How well do first-principles methods describe K4Al2Nb11O20F (I4/mmm)?

Volume
- calculated, DFT-r2SCAN: 12.91 Å³/atom
- lab: 12.83 Å³/atom (diffraction)